{"formula": "Na3AuTe2", "sg": "I4132", "case": "+2.4% [111] uniaxial strain", "xc": "PBEsol", "cell volume per atom [Å³/atom]": 30}
{"formula": "Cs2SeI6", "sg": "Fm-3m", "xc": "r²SCAN", "ε_s": 9}
{"formula": "Pb7SnS6Se2", "sg": "P2/m", "case": "(100) biaxial strain, ε = -1.5%", "xc": "HSE06", "distance from lead to the furthest atom in its first coordination sphere [Å]": 3.039, "out-of-plane strain ε_⊥ for the (100) orientation [%]": 1.085}
{"formula": "Hf3ZrO8", "sg": "I-42m", "xc": "PBEsol", "theoretical band gap [eV]": 4.4}
{"formula": "Ta4IrMg3", "sg": "Pmmm", "case": "same cell size and shape as Ta4IrZn3", "xc": "PBEsol", "theoretical band gap [eV]": 0.0}
{"formula": "cubic ZrO2", "sg": "Fm-3m", "xc": "rigid-ion Morse (force field)", "relative energy vs. the Pca21 polymorph [meV atom⁻¹]": 17.92}
{"formula": "Mg2Zn3SSe4", "sg": "R3m", "case": "+3% equibiaxial strain in (10-10), other strain components zero", "xc": "HSE06", "theoretical band gap [eV]": 2.3}
{"formula": "TiAl3-type VPt3", "case": "-3% [001] uniaxial strain", "experiment": "unstrained VPt3 (I4/mmm): saturation moment per atom 0.025 μB (4.2 K, high-field magnetization to 150 kOe)", "xc": "LDA", "magnetic moment per atom [μ_B/atom]": 0.1}
{"formula": "HfV4Mo", "sg": "Cmmm", "case": "same cell size and shape as TiV4Mo", "xc": "r2SCAN+rVV10", "theoretical band gap [eV]": 0.0}
{"formula": "Li3Y3AgCuZn", "sg": "P-6", "xc": "PBEsol", "formation enthalpy [eV/atom]": -0.1}
{"formula": "CuNCO", "sg": "R-3", "xc": "r2SCAN+D3(BJ)", "theoretical band gap [eV]": 2.8}
{"formula": "ordered Ge0.4Si0.6", "sg": "Imma", "case": "(010) biaxial strain, ε = +1%", "xc": "HSE06", "theoretical direct gap E_g,dir [eV]": 1.008}
{"formula": "SnPt2MoSe8", "sg": "P2/m", "xc": "r2SCAN+rVV10", "formation enthalpy [eV/atom]": -0.4}
{"formula": "TaMo6", "sg": "Fmmm", "xc": "EAM (force field)", "lowest zone-center optical phonon frequency (negative if imaginary) [cm-1]": 60.53}
{"formula": "BaAl2Ga2O7", "sg": "P63/m", "case": "at 3 GPa", "xc": "PBEsol", "cell volume per atom [Å³/atom]": 12}
{"formula": "NaYIn2Cl6", "sg": "R3", "xc": "PET-OMat-S (machine-learned potential)", "Hill shear modulus [GPa]": 5.48, "E_Hill [GPa]": 14.54, "C11 [GPa]": 25.92, "C12 [GPa]": 15.63, "C13 [GPa]": 9.26, "C33 [GPa]": 14.75}
{"formula": "Cd3HgSe4", "sg": "Pm-3m", "xc": "MS-PBEl", "cell volume per atom [Å³/atom]": 23}
{"formula": "FeRu5Sn6", "sg": "C2/m", "xc": "r2SCAN+rVV10", "cell volume per atom [Å³/atom]": 19}
{"formula": "Hf2TiO5", "sg": "Cmc21", "case": "at 4 GPa", "xc": "HSE06", "cell volume per atom [Å³/atom]": 13}
{"formula": "anatase TiO2", "sg": "I41/amd", "case": "+0.75% shear strain between [001] and [110]", "experiment": "unstrained TiO2 (anatase, I41/amd): hole mass 0.8 m_e", "xc": "HSE06", "remark": "doubtful", "hole eff. mass (directional harmonic avg.) [m0]": 1.413}
{"formula": "h-BN", "sg": "P63/mmc", "case": "-4.5% biaxial strain in the (0001) plane, other dimensions held", "xc": "MS2", "average electron effective mass [m0]": 0.55}
{"formula": "Hg2GeS4", "sg": "I-42m", "xc": "rVV10", "theoretical direct gap E_g,dir [eV]": 0.991}
{"formula": "ScBiO4", "sg": "Cmmm", "xc": "r²SCAN", "average electron effective mass [m0]": 0.26}
{"formula": "V2MoO8", "sg": "Cmm2", "case": "+1.5% uniaxial strain along [100]", "xc": "evGW0@PBEsol", "remark": "doubtful: differences from other cells or methods may come from unequal k-meshes, smearings or other settings", "theoretical direct gap E_g,dir [eV]": 2.852}